Computed values

formula & symmetry & method & volume [Å³/atom] & experimental value \\
\hline
Ba7O32TiW8 & I-4 & B3LYP & 16.9 & - \\
CsCl-type ZnZr & - & LDA & 17.3 & volume = 18.56 Å³/atom (diffraction) \\
Fe5Ga2Si & C2/m & r²SCAN & 12.3 & - \\
Cs24Cr7WO28 & P1 & HSE & 24.0 & - \\
Ba4I3In & Pm-3m & r2SCAN+rVV10 & 43.0 & - \\
Br8Hg2K2Ni & C2/m & r2SCAN+rVV10 & 29.4 & - \\
C4MoTi4 & I4/m & r²SCAN & 11.2 & - \\
Mg2Cd2Te3Se & P-4m2 & r2SCAN+rVV10 & 32.0 & - \\
Cs2S4Zn3 & Ibam & HSE & 26.2 & - \\
Ge2Mo3V3 & R32 & r²SCAN & 14.1 & - \\
ordered ZnSe0.9375S0.0625 & Cm & r2SCANh & 22.5 & - \\
NSc4Si2 & I4/mmm & r²SCAN & 18.1 & - \\